DFT results

According to PBEsol, TaMo2 in I4/mmm has a volume of 16.0 Å³ per atom.
According to LDA, kotulskite (PdTe) has a volume of 20.6 Å³ per atom. Experiment gives it a volume of 21.17 Å³/atom (diffraction).
According to PET-OMat-S (machine-learned potential), GaAlP2 in P3m1 has a volume of 20.9 Å³ per atom.
According to r²SCAN, RhAg in P3m1 has a volume of 15.4 Å³ per atom.